La2AlMoO6 in R-3, #148 was studied in DFT (r2SCAN), where its heat of formation equals -3.18 eV/atom.

CaB2O4 in Aea2, #41 was studied in TASK, where its calculated E_g^dir − E_g (TASK) equals 0.05 eV.

TlAl(SO4)2 in R-3m, #166 was studied in hybrid DFT (HSE06), where its calculated smallest valence-to-conduction band separation at the same k-point equals 6.00 eV.

Within HSEsol, Cs2GaH3 in P-3m1, #164 is found to have a heat of formation of -0.24 eV/atom.

Within r2SCAN+U+rVV10, Mn2OI2 in I4/mmm, #139 is found to have a maximum local moment m_max of 4.06 Bohr magnetons, a saturation magnetic polarisation J_s of 0.00 T and a magnetic energy difference ΔE = E_other − E_FM (lowest-energy other order) of -110 meV per magnetic atom.

Within DFT (PBE), YNi8 in I4/mmm, #139 is found to have a volume per atom of 12.5 Å³/atom.

Cs2C2O4(CO3) in P21, #4 was studied in DFT (r2SCAN), where its density equals 3.02 g/cc, its ΔE vs. competing phases equals 50 meV atom⁻¹ and its cohesive energy E_c equals 5.25 eV/atom.

Cs2NaAsO4 in P21/m, #11 was studied in DFT (PBE), where its heat of formation equals -1.69 eV/atom.

TlC6F in P3m1, #156 was studied in r2SCAN+rVV10, where its heat of formation equals -0.41 eV/atom.

EuPt5 in P6/mmm, #191 was studied in DFT (r2SCAN), where its volume per atom equals 18.4 Å³/atom.

Within DFT (r2SCAN), PaPt2In in P63/mmc, #194 is found to have a volume per atom of 20.4 Å³/atom.

BaNiP in P63/mmc, #194 was studied in DFT (r2SCAN), where its volume per atom equals 22.0 Å³/atom.

Ba2SeI2 in R-3m, #166 was studied in r2SCAN+rVV10, where its magnetization M equals 0.00 μB per atom.

KAgBi in P63/mmc was studied in DFT (r2SCAN), where its volume per atom equals 34.6 Å³/atom.

Within DFT (PBEsol), PmAg5Zn in P42/mmc (remark: 4f levels left out) is found to have a calculated bandgap of 0.00 eV.

Ba4Ta2WMoO12 in I41/amd was studied in DFT (r2SCAN), where its volume per atom equals 13.7 Å³/atom.

Mn(HCO3)2 in C2/c, #15 was studied in r2SCAN+U+rVV10, where its calculated smallest valence-to-conduction band separation at the same k-point equals 5.20 eV.

Within r2SCAN+rVV10, Li5NBr2 in P4/mmm is found to have a volume per atom of 19.8 Å³/atom.

Ag2TcBr6 in R-3 was studied in r2SCAN+rVV10, where its heat of formation equals -0.52 eV/atom.

Within DFT (r2SCAN), BaZn(CO3)2 in P63/m is found to have a calculated smallest valence-to-conduction band separation at the same k-point of 4.60 eV.

KCeGa8 in P4/mmm, #123 was studied in DFT (r2SCAN), where its calculated bandgap equals 0.00 eV.

Within DFT (PBE), CrB2 in R-3m, #166 is found to have a heat of formation of -0.42 eV/atom. Measurements on CrB2 (C32, hexagonal, P6/mmm) find a formation enthalpy of -31 kcal/mol, or -0.448 eV/atom.

NaCa3ZrSe5 in P-1 was studied in r2SCAN+rVV10, where its volume per atom equals 24.5 Å³/atom.

NaNbO3 in P2/m, #10 was studied in DFT (PBE), where its calculated smallest valence-to-conduction band separation at the same k-point equals 2.14 eV. Experimentally, NaNbO3 (Pbcm) has a smallest direct gap of 4.45 eV (295 K, spectroscopic ellipsometry).